According to DFT-r2SCAN, monoclinic Sr3Lu2O6 in C2/m has a mean atomic volume of 16 A^3/atom.

According to r2SCAN+rVV10, monoclinic MgMoF8 in P2/c has a calculated minimum direct energy gap of 2.52 eV.

At the DFT-r2SCAN level, half-Heusler LiBeN shows a total magnetic moment per atom of 0.0 Bohr magnetons per atom.

At the r2SCAN+rVV10 level, monoclinic Ni9Cu3Ge10Si2 in Pm shows an enthalpy of formation of -0.2 eV/atom.

At the G0W0 from HSE06 with spin-orbit coupling level, trigonal Ge3Te2Se in P-3m1 shows a signed inversion gap at the G0W0 level (negative when bands are inverted) of 0.28 eV, an energy margin of the topological classification (G0W0) of 0.28 eV and a lasting inversion energy from one-shot GW of 0.28 eV.

According to DFT-r2SCAN, trigonal LaAlSi2 in P-3m1 has a mean atomic volume of 22 A^3/atom. Experimentally, it has a volume of 21.80 Å³/atom (diffraction).

According to r2SCAN+rVV10, CrPoI in P-3m1 has a total magnetic moment per atom of 0.0 Bohr magnetons per atom.

According to r2SCAN+rVV10, LiHgBi in F-43m has a shear modulus of 12 GPa and a Young's modulus of 33 GPa.

At the DFT-r2SCAN level, Mg2Al2O5 in Pbam shows a mean atomic volume of 9 A^3/atom.

At the DFT-r2SCAN level, trigonal ZnGeC in P-3 shows an enthalpy of formation of 0.1 eV/atom.

At the r2SCAN+U+rVV10 level, monoclinic CrSnF7 in P2_1 shows a calculated minimum direct energy gap of 3.51 eV.

According to r2SCAN+rVV10, orthorhombic Mg4InPSe4 in Pmc2_1 has a density ρ of 3.58 g/cc, an E_hull (compound itself excluded from the hull) of 22 meV atom⁻¹ and an energy of cohesion of 3.65 eV/atom.